DFT results

formula & space group & case & functional & remark & result & measured \\
\hline
sodalite-type Ca$_{4}$Al$_{6}$O$_{13}$ & - & - & DFT-PBEsol & - & length of lattice vector a 8.793 angstrom; density 2.590 g/cm^3; mean nearest-neighbour (NN) spacing 1.872 angstrom; mean interatomic distance between calcium and its 4 nearest neighbouring atoms 2.265 angstrom & a = 8.821 Å (powder diffraction), density = 2.5 g/cm³ (sodalite type, single crystal, directly measured density) \\
Cd5HgTe6 & P3m1 & neutral Te-on-Cd antisite (site 5 of 5), 36-atom cell, from the pure elements & DFT (LDA) & - & ΔE$_{f}$ 2.20 eV & - \\
alpha-GeS & - & - & PBE0@PBE & - & calculated minimum direct energy gap 2.411 eV & smallest direct gap = 1.7 eV (single crystal, 20 K, photoreflectance) \\
ordered MoSe$_{1.75}$S$_{0.25}$ & - & $\mathrm{V_{Se}}^{×}$ (site 1 of 3) in a sheet, cell size N$_{atoms}$ = 36 & GFN1-xTB (tight binding) & - & calculated largest energy gap near the Fermi level 0.971 eV; calculated HOMO-LUMO gap 0.971 eV & - \\
HfNbN2 & P3m1 & Ta substituting for Hf, 1 in 9 & DFT-PBE & doubtful: it includes the strain energy of another functional's geometry & energy of substitution 1.18 eV & - \\
Li8SeS3 & Pm-3m & - & WC & - & bulk modulus B$_{0}$ 37 GPa & - \\
Mg2CdZn2Te5 & Imm2 & (010) surface, 6.7 Å film & DFT-PBEsol & - & conduction band minimum below the vacuum level 3.65 eV & - \\
monoclinic RuPt$_{3}$Ni$_{2}$ & C2/m & - & SevenNet-0 (machine-learned potential) & - & Voigt–Reuss–Hill shear modulus 56.60 GPa; Hill Young's modulus E$_{H}$ 158.0 GPa; highest zone-center phonon frequency of the computed cell 214.7 cm^-1; Voigt-Reuss-Hill Poisson ratio ν$_{VRH}$ 0.396; longitudinal sound speed in the polycrystalline material 4.516 km/s; polycrystalline transverse sound velocity 1.875 km/s & - \\